First-principles data

We ran r²SCAN on orthorhombic Ca2BiSb2 (space group Immm, orthorhombic) (-1.2% biaxial strain in the (100) plane) and found that its lattice parameter a is 4.415 Å, its unit cell dimension b is 7.669 Å, its c is 8.886 Å, its mass density is 5.880 g cm⁻³, its average nearest-neighbor distance is 3.190 Å and its minimum distance from Sb to its nearest neighbors is 3.058 Å.
When rhombohedral CdAl4P4Se (space group R3m, rhombohedral) is calculated with r²SCAN, the lattice parameter a is 3.923 Å, the c is 49.15 Å, the mass density is 3.219 g cm⁻³ and the average nearest-neighbor distance is 2.396 Å.
Experiment gives Li2O (Fm-3m) a density of 2 g/cm³ (293 K). We ran r²SCAN on tetragonal lithia (Li2O) (space group P4_2/mnm, tetragonal) and found that its lattice parameter a is 4.278 Å, its c is 3.060 Å, its mass density is 1.772 g cm⁻³, its average nearest-neighbor distance is 1.888 Å, its minimum distance from O to its nearest neighbors is 1.888 Å and its longest O–neighbour distance in the first coordination sphere is 1.906 Å.
When GaN (zincblende, wurtzite) is measured, the density is 6.1 g/cm³ (300 K). When tetragonal gallium(III) nitride (GaN) (space group P4_2/mnm, tetragonal) is calculated with HSE06, the lattice parameter a is 5.469 Å, the c is 3.182 Å, the mass density is 5.843 g cm⁻³, the average nearest-neighbor distance is 1.917 Å and the average distance between Ga and its 4 nearest neighbours is 1.948 Å.
We ran GGA-PBEsol on BiTlF6 (space group R-3) and found that its lattice parameter a is 5.908 Å, its c is 15.38 Å, its mass density is 5.653 g cm⁻³, its average nearest-neighbor distance is 2.184 Å, its minimum distance from Tl to its nearest neighbors is 2.175 Å and its longest Tl–neighbour distance in the first coordination sphere is 2.175 Å.
When rhombohedral Ga7As4Sb3 (space group R3m, rhombohedral) (at 2 GPa) is calculated with r²SCAN, the lattice parameter a is 4.112 Å, the c is 70.55 Å, the mass density is 5.561 g cm⁻³, the average nearest-neighbor distance is 2.473 Å, the minimum distance from As to its nearest neighbors is 2.429 Å and the longest As–neighbour distance in the first coordination sphere is 2.492 Å.
When tetragonal Sc3ZrSb2 (space group P-4m2, tetragonal) is calculated with r²SCAN, the lattice parameter a is 4.233 Å, the c is 7.787 Å, the mass density is 5.590 g cm⁻³ and the average nearest-neighbor distance is 2.960 Å.
We ran r²SCAN on Ti5S4 (space group I4/m) and found that its lattice parameter a is 9.382 Å, its c is 3.364 Å, its mass density is 4.122 g cm⁻³, its average nearest-neighbor distance is 2.473 Å and its average distance between Ti and its 5 nearest neighbours is 2.506 Å.
When rhombohedral TiCoGe2Si2 (space group R3m, rhombohedral) is calculated with r²SCAN, the lattice parameter a is 3.692 Å, the c is 23.36 Å, the mass density is 5.567 g cm⁻³ and the average nearest-neighbor distance is 2.374 Å.
Measurements on BaSi2 (Pnma) find a = 8.92, b = 6.75, c = 11.57 Å (diffraction, on the paper's own axes). Measurements on unstrained BaSi2 (orthorhombic BaSi2 type, Pnma) find a density of 3.54 g/cm³. We ran r²SCAN on orthorhombic barium disilicide (space group Pnma, orthorhombic) (+1% uniaxial strain along [001]) and found that its lattice parameter a is 9.013 Å, its unit cell dimension b is 6.740 Å, its c is 11.72 Å, its mass density is 3.612 g cm⁻³, its average nearest-neighbor distance is 2.734 Å and its minimum distance from Si to its nearest neighbors is 2.387 Å.
Measurements on TiN (Fm-3m) find a = 4.234 Å (rock salt (B1), powder, X-ray diffraction) and a density of 5.44 g/cm³ (cubic, theoretical (X-ray) density). We ran r²SCAN on rock-salt titanium mononitride (space group Fm-3m, cubic) and found that its lattice parameter a is 4.240 Å, its mass density is 5.393 g cm⁻³, its average nearest-neighbor distance is 2.120 Å and its average distance between Ti and its 6 nearest neighbours is 2.120 Å.
Measurements on Li3As (Fm-3m) find a = 6.214 Å (powder X-ray diffraction). Measurements on Li3As (Na3As type, P63/mmc) find a density of 2.45 g/cm³ (X-ray density). When cubic lithium arsenide (Li3As) (space group Fm-3m, cubic) is calculated with GGA-PBEsol, the lattice parameter a is 6.079 Å, the mass density is 2.831 g cm⁻³, the average nearest-neighbor distance is 2.632 Å and the average distance between As and its 8 nearest neighbours is 2.632 Å.
When HfV2O4 (space group I41/amd) is calculated with r²SCAN, the lattice parameter a is 6.604 Å, the c is 6.639 Å, the mass density is 7.901 g cm⁻³ and the average nearest-neighbor distance is 2.090 Å.
When CsOsF6 (space group R-3m) is calculated with HSE06, the lattice parameter a is 8.152 Å, the c is 8.258 Å, the mass density is 4.582 g cm⁻³ and the average nearest-neighbor distance is 2.045 Å.
We ran GGA-PBEsol on Cu2CoCrO4 (space group C2/m) (-1.2% biaxial strain in the (001) plane) and found that its lattice parameter a is 4.832 Å, its unit cell dimension b is 2.852 Å, its c is 11.45 Å, its mass density is 6.360 g cm⁻³, its average nearest-neighbor distance is 1.857 Å and its minimum distance from O to its nearest neighbors is 1.833 Å.
We ran r²SCAN on cubic Li2IrIn (space group F-43m, cubic) and found that its lattice parameter a is 6.264 Å, its mass density is 8.672 g cm⁻³ and its average nearest-neighbor distance is 2.712 Å.
We ran r²SCAN on orthorhombic Pb4SnS3Se2 (space group Imm2, orthorhombic) and found that its lattice parameter a is 4.256 Å, its unit cell dimension b is 6.038 Å, its c is 21.32 Å, its mass density is 7.286 g cm⁻³, its average nearest-neighbor distance is 2.977 Å and its minimum distance from Se to its nearest neighbors is 3.007 Å.
When tetragonal GaAl2P2Sb (space group I-4m2, tetragonal) is calculated with r²SCAN, the lattice parameter a is 4.026 Å, the c is 17.14 Å, the mass density is 3.674 g cm⁻³, the average nearest-neighbor distance is 2.436 Å, the minimum distance from P to its nearest neighbors is 2.401 Å and the longest P–neighbour distance in the first coordination sphere is 2.409 Å.
When orthorhombic Sc2SSe2 (space group Immm, orthorhombic) (at 1 GPa) is calculated with r²SCAN, the lattice parameter a is 3.721 Å, the unit cell dimension b is 5.382 Å, the c is 11.41 Å, the mass density is 4.067 g cm⁻³, the average nearest-neighbor distance is 2.623 Å and the minimum distance from Sc to its nearest neighbors is 2.590 Å.
In experiments on unstrained HgTe (zincblende, F-43m), the density is 8.21 g/cm³. When tetragonal mercuric telluride (HgTe) (space group P4_2/mnm, tetragonal) (+0.5% biaxial strain in the (001) plane) is calculated with r²SCAN, the lattice parameter a is 8.079 Å, the c is 4.628 Å, the mass density is 7.216 g cm⁻³, the average nearest-neighbor distance is 2.816 Å, the minimum distance from Te to its nearest neighbors is 2.816 Å and the longest Te–neighbour distance in the first coordination sphere is 2.905 Å.
We ran HSE06 on orthorhombic Cu2CdGeS2Se2 (space group Fmm2, orthorhombic) (-3.6% biaxial strain in the (001) plane) and found that its lattice parameter a is 7.672 Å, its unit cell dimension b is 7.734 Å, its c is 11.37 Å, its mass density is 5.259 g cm⁻³, its average nearest-neighbor distance is 2.323 Å and its minimum distance from S to its nearest neighbors is 2.251 Å.
We ran HSE06 on LaAuO2 (space group R-3m) (+1% biaxial strain in the (0001) plane) and found that its lattice parameter a is 3.909 Å, its c is 17.75 Å, its mass density is 7.799 g cm⁻³, its average nearest-neighbor distance is 2.113 Å, its minimum distance from Au to its nearest neighbors is 1.999 Å and its longest Au–neighbour distance in the first coordination sphere is 1.999 Å.
When orthorhombic ScGa2AlN4 (space group Pmm2, orthorhombic) (+2% uniaxial strain along [100]) is calculated with r²SCAN, the lattice parameter a is 3.288 Å, the unit cell dimension b is 6.565 Å, the c is 4.445 Å, the mass density is 4.627 g cm⁻³, the average nearest-neighbor distance is 1.944 Å and the minimum distance from Al to its nearest neighbors is 1.877 Å.
In experiments on unstrained SiTe2 (CdI2 type, P-3m1), the density is 4.39 g/cm³ (pycnometry). We ran r²SCAN+D3(BJ) on 1T-SiTe2 (space group P-3m1) (-2% uniaxial strain along [11-20]) and found that its lattice parameter a is 3.795 Å, its c is 6.748 Å, its mass density is 5.682 g cm⁻³, its average nearest-neighbor distance is 2.696 Å, its minimum distance from Si to its nearest neighbors is 2.696 Å and its longest Si–neighbour distance in the first coordination sphere is 2.721 Å.